First-principles data

Compound; Space group; Case; Functional; Remark; Calculated band gap [eV]; lab value
NaCl-type barium monotelluride; -; (110) facet, 7.5 Å slab; HSE06@PBE; -; 1.64; -
orthorhombic tantalum(V) oxide (Ta2O5); Cmmm; (010) facet, 13.1 Å slab; PW91; -; 0.93; bulk Ta2O5 (phase not stated): band gap 3.9 eV
matlockite (PbFCl); P4/nmm; (100) surface, 8.1 Å film; HSE06; -; 4.92; bulk PbFCl (P4/nmm): band gap 5.2 eV (single crystal, reflection spectroscopy)
orthorhombic Al2GaPtRu2; Cmmm; (100) facet, 10.6 Å slab; PBE; -; 0.00; -
tetragonal Ba2O6PbSn; I4/m; (100) facet, 11.8 Å slab; PBE0@PBE; doubtful: differences from other cells or methods may come from unequal k-meshes, smearings or other settings; 2.14; -
SnGeTe2; Cm; (010) surface, 10.7 Å film; HSE06@PBE; -; 0.94; -
tetragonal BrCl5Cs2Sn; I4mm; (100) facet, 11.1 Å slab; r2SCAN; -; 2.87; -
ZrTi3O8; C2/m; -; PBE; -; 1.91; -
orthorhombic AlN4PSc2Y2; Imm2; (010) facet, 6.8 Å slab; PBEsol; -; 0.00; -
elemental iron (Fe); -; (001)-oriented slab, thickness ≈ 14 Å, Cu substituted for the outermost Fe; PBE; doubtful; 0.00; -
orthorhombic InN2Sc; Pmmn; -; rSCAN; -; 2.21; -
trigonal C3Ta2V; P-3m1; (10-10) facet, 10.8 Å slab; revPBE; -; 0.00; -